Computed values

When Na2BePbP2 in P3m1 is calculated with PBEsol, the formation energy is -0.27 eV atom⁻¹.
When SnTe in P63/mmc is calculated with HSE06, the average DOS within approximately ±0.2 eV of the Fermi level is 0.126 states/eV per atom.
When tetragonal scheelite BiVO4 (-3% axial strain along [001] at fixed cross-section) is calculated with HSE06, the electron effective mass is 1.06 m₀.
We ran LDA on NpN2 in Fm-3m and found that its atomic volume is 11.3 Å³ per atom. Experimentally, NpN2 (Fm-3m) has a volume of 12.57 Å³/atom (298 K, diffraction).
We ran r2SCAN on tetragonal WO3 in P4/ncc (+1.5% axial strain along [001] at fixed cross-section) and found that its optical absorption threshold at 10 per micron is 2.291 eV, its index of refraction at 589 nm is 2.978, its index of refraction at 193 nm is 1.242 and its k (193 nm) is 1.048. In the lab, unstrained WO3 (P21/c) shows a refractive index of 2.3.
When Cu4Hg2SiGeS4Se4 in P1 is calculated with N12-SX, the calculated energy gap is 1.05 eV.
When Al6Se5S in P3m1 is calculated with rev-vdW-DF2, the second-order elastic constant C33 is 34.65 GPa, the second-order elastic constant C44 is 8.95 GPa, the Hill-averaged Poisson ratio is 0.249 and the harmonic average of the effective mass of holes over crystal directions is 0.454 m₀.
We ran PET-OMat-S (machine-learned potential) on Fe4CoPdNi2 in I4/mmm (remark: without LO-TO splitting) and found that its highest phonon wavenumber at q = 0 (without LO–TO splitting) is 271 cm-1.
We ran r2SCAN on Al3Sc2In2N7 in I4/mmm (+0.75% biaxial strain in the (001) plane) and found that its harmonic average of the effective mass of holes over crystal directions is 0.582 m₀, its strain energy is 1.230 meV/atom and its mean in-plane stress (negative in compression) is 2.675 GPa.
We ran PBEsol on Ga2Al2P3Sb in R3m and found that its lowest q = 0 optical phonon frequency ν_opt (minus sign if imaginary) is 44.64 cm-1.
When Ba2HfO4 in I4/mmm (+0.5% (110) biaxial strain) is calculated with PBEsol, the lowest q = 0 optical phonon frequency ν_opt (minus sign if imaginary) is 79.37 cm-1, the direction-averaged optical dielectric constant is 4.439 and the polarization-averaged long-wavelength refractive index is 2.107.
We ran r2SCAN on Ge4Si3C in R3m (+1.5% (11-20) biaxial strain) and found that its average DOS within approximately ±0.2 eV of the Fermi level is 0.053 states/eV per atom, its strain energy is 5.321 meV/atom and its mean in-plane stress (negative in compression) is 3.006 GPa.
We ran PBEsol on NbMnRuGa in F-43m (remark: without LO-TO splitting) and found that its highest phonon wavenumber at q = 0 (without LO–TO splitting) is 235 cm-1.
When Li8Ga in I4/mmm is calculated with HSE06 (remark: doubtful), the average DOS within approximately ±0.2 eV of the Fermi level is 0.316 states/eV per atom.
When Pt2NiAgCo8 in P2/m is calculated with r2SCAN, the magnetic moment per atom is 1.40 Bohr magnetons per atom.
When Sc3Au4 in I4/mmm (lattice fixed to that of Sc3Cu4) is calculated with PBEsol, the bulk modulus is 198 GPa.
When SnGe3S4 in Pmmm is calculated with PET-MAD-S 1.6 (machine-learned potential) (remark: without LO-TO splitting), the highest phonon wavenumber at q = 0 (without LO–TO splitting) is 228 cm-1.
When Ag2NiSn in P4/nmm is calculated with HSE06 (remark: doubtful: it relaxed to a cell whose proportions differ from the given one's by over 8%), the average DOS within approximately ±0.2 eV of the Fermi level is 0.270 states/eV per atom, the Voigt–Reuss–Hill shear modulus is 22.76 GPa, the Hill Young's modulus EH is 63.54 GPa, the second-order elastic constant C11 is 154.9 GPa, the second-order elastic constant C12 is 59.68 GPa and the second-order elastic constant C13 is 97.50 GPa.
We ran PBEsol on Co3Al2 in P4/mmm and found that its formation energy is -0.46 eV atom⁻¹.
When PuSi in F-43m is calculated with PBEsol (remark: not the ground state; without LO-TO splitting), the highest phonon wavenumber at q = 0 (without LO–TO splitting) is 240 cm-1.
We ran rev-vdW-DF2 on Mn2SnGe in I4mm (+2% biaxial strain in the (001) plane) and found that its average DOS within approximately ±0.2 eV of the Fermi level is 0.805 states/eV per atom and its mean Fermi speed is 1.329 10⁵ m/s.
When Hf2Mn in I4/mmm is calculated with vdW-DF-cx, the second-order elastic constant C13 is 94.83 GPa, the second-order elastic constant C33 is 214.2 GPa, the second-order elastic constant C44 is 25.15 GPa, the Hill-averaged Poisson ratio is 0.371, the isotropic aggregate VP is 3.849 km s⁻¹ and the transverse sound velocity vt of the polycrystalline aggregate is 1.740 km s⁻¹.
When Zn7CuO8 in P4/mmm is calculated with MACE-MPA-0 (machine-learned potential) (remark: without LO-TO splitting), the highest phonon wavenumber at q = 0 (without LO–TO splitting) is 445 cm-1.
When NaC9H7O7 in P-1 (-1% uniaxial strain along [001]) is calculated with r2SCAN (remark: doubtful: two programs disagree under PBEsol), the b-axis length is 7.092 angstrom and the longest O bond length in the first coordination shell is 1.474 angstrom. Experimentally, NaC9H7O7 (P-1) has a = 7.053, b = 7.124, c = 10.566 Å (single crystal, 296 K, single-crystal X-ray diffraction, on the paper's own axes).